Formula	Symmetry	Case	Method	Remark	Result	measured
GdAgGe	P-62m	-0.8% biaxial strain in the (0001) plane	DFT-PBEsol	-	lattice constant a 7.027 Å; lattice constant c 4.241 Å; density 9.278 g/cm³; mean distance to the nearest neighbour 2.782 Å; shortest distance from Ag to its first shell of neighbours 2.694 Å; longest distance from Ag to its first shell of neighbours 3.326 Å	unstrained GdAgGe (P-62m): a = 7.154, c = 4.237 Å (single crystal, single-crystal X-ray diffraction)
MoPtSe₂Te₂	-	isolated sheet	DFT-PBEsol	-	formation energy -0.23 eV per atom	-
GaAlP2	R3m	at 1.5 GPa	PBEsol+SOC	doubtful: the k-points may have missed a band edge, or a crossing of bands	mean electron effective mass 0.38 electron masses	-
gallium aluminum nitride GaAl₃N₄	P4̄3m, no. 215	-	DFT-r2SCAN	-	lowest optical phonon at the zone centre (negative if imaginary) 237.6 cm⁻¹	-
PbGeO₄	Cmmm, no. 65	-	MACE-MPA-0 (machine-learned potential)	-	formation energy -1.30 eV per atom	-
In₃Ga₂P₄As	R3m, no. 160	-	MACE-MPA-0 (machine-learned potential)	-	volume 25.0 Å³ per atom	-
Ge2SSe	-	sheet, +1% uniaxial strain along a shortest lattice vector	CHGNet 0.3.0 (machine-learned potential)	doubtful: it relaxed to a cell whose proportions differ from the given one's by over 8%; without LO-TO splitting	highest zone-center phonon frequency 230 cm⁻¹	-
Mo2S2SeTe	P3m1	+1% uniaxial strain along [0001]	PET-MAD-S 1.6+D3(BJ) (machine-learned potential)	-	volume 20.3 Å³ per atom	-
InAlPAs	Pmn2₁, no. 31	-	DFT-PBEsol	-	volume 23.9 Å³ per atom	-
SnGeO₄	P321, no. 150	pressure: 0.5 GPa	DFT-PBEsol	-	hole mass (harmonic mean over directions) 1.451 m_e	-
cadmium manganese titanium oxide CdMnTi₂O₆	R3̄, no. 148	ordered, space group R3̄, 100% unlike pairs	DFT-r2SCAN	doubtful: it includes the strain energy of another functional's geometry	formation energy -2.71 eV per atom	-
lithium chloride	P6₃mc, no. 186	-	DFT-PBE	-	bulk modulus 25 GPa	LiCl (Fm-3m): bulk modulus 31.53 GPa (298 K, adiabatic)